rhombohedral LiZnIn2 intermetallic (R-3m) by DFT (LDA) → theoretical band gap 0.0 eV
tetragonal HfTiZr2Ta4Ge4 (P4mm), +2% uniaxial deformation along [100] by BLYP → theoretical band gap 0.0 eV
LaAu2ScO4 (C2/m) by DFT-HSE06 → theoretical band gap 3.3 eV
Zn5Se4Te (Immm) by TASK → theoretical band gap 0.0 eV
tetragonal HfTi5Sn4 intermetallic (P4/m), under biaxial strain of +1.5% in the (001) plane, other dimensions fixed by DFT-PBEsol → theoretical band gap 0.0 eV
hexagonal manganese(II) selenide (P6_3mc) by SCAN (remark: not the ground state) → theoretical band gap 0.7 eV [lab value: MnSe (P63mc): band gap = 3.5 eV (nanostructure, optical gap)]
trigonal TlPbSbBr6 (P312) by HSE12s → theoretical band gap 2.9 eV
K3MgZn2As3O12 (C2) by DFT-HSE06 → theoretical band gap 5.2 eV
cubic NiRhPdGa intermetallic (F-43m) by PBEsol+SOC → theoretical band gap 0.0 eV
monoclinic Ti3Rh6Fe2Ni intermetallic (C2/m) by DFT-PBEsol → theoretical band gap 0.0 eV
tetragonal vanadium tin oxide VSnO4 (I4_1md), ferromagnetic alignment by DFT-PBEsol → theoretical band gap 0.0 eV
trigonal palladium nickel indium antimonide PdNi2InSb (P3m1), under biaxial strain of +3% in the (0001) plane, other dimensions fixed by DFT-PBEsol → theoretical band gap 0.0 eV
tetragonal AgAuZnSiTe4 (I-4) by WC → theoretical band gap 0.0 eV
trigonal SnMo2Se4Te2 (P3m1) by DFT (LDA) → theoretical band gap 0.0 eV
layered perovskite strontium pyroniobate (Cmc2_1) by DFT-r2SCAN → theoretical band gap 3.2 eV [lab value: band gap = 3.9 eV (layered perovskite)]
cubic La3Cu3Bi4 intermetallic (I-43d), +2% uniaxial deformation along [110] by DFT-HSE06 → theoretical band gap 0.5 eV
orthorhombic K2PdF3Br (Amm2) by DFT (LDA) → theoretical band gap 0.9 eV
rhombohedral Cu3AsSe3 (R3c) by optB88-vdW → theoretical band gap 0.3 eV
Pd3In (Pm-3m), +3.6% biaxial strain in the (110) plane by HSE12 → theoretical band gap 0.0 eV
triclinic Na4AuI2Cl (P-1) by DFT-HSE06 → theoretical band gap 2.7 eV
Mn2Pt5Co (P3m1), +1.5% biaxial strain in the (0001) plane by DFT-PBEsol → theoretical band gap 0.0 eV
NbSiSe (P4/nmm), +1.6% biaxial strain in the (001) plane by DFT (LDA) → theoretical band gap 0.0 eV
monoclinic Au4Si2TeSe5 (Cm), in the Ag4Si2TeSe5 lattice by DFT-PBEsol → theoretical band gap 0.0 eV
monoclinic copper germanium telluride (Cm) by HSE12 → theoretical band gap 0.0 eV
tetragonal zinc indium antimonide Zn2InSb2 (I4/mmm), (110) biaxial strain, ε = +1.2% by DFT-HSE06 → theoretical band gap 0.0 eV
tetragonal TiRh intermetallic (P4/mmm), under biaxial strain of +2% in the (001) plane, other dimensions fixed by DFT-HSE06 → theoretical band gap 0.0 eV [lab value: unstrained TiRh (phase not stated): band gap = 0 eV (a metal, no gap)]
orthorhombic PbCd3SeTe3 (Pmm2), (001) biaxial strain, ε = +1% by DFT (LDA) → theoretical band gap 0.9 eV
Ta2CoAg (Pmm2) by DFT-PBEsol → theoretical band gap 0.0 eV
tetragonal TaPd6Zn intermetallic (P4/mmm), under an applied pressure of 6 GPa by HSE12s → theoretical band gap 0.0 eV
Ag3AuZn (C2/c) by DFT (LDA) → theoretical band gap 0.0 eV
tetragonal UPS (P4/nmm) by DFT-PBEsol → theoretical band gap 0.0 eV [lab value: band gap = 0 eV (a metal, no gap)]
monoclinic AsOF (Cc), (100) biaxial strain, ε = +1% by PBEsol+D3(BJ) → theoretical band gap 4.2 eV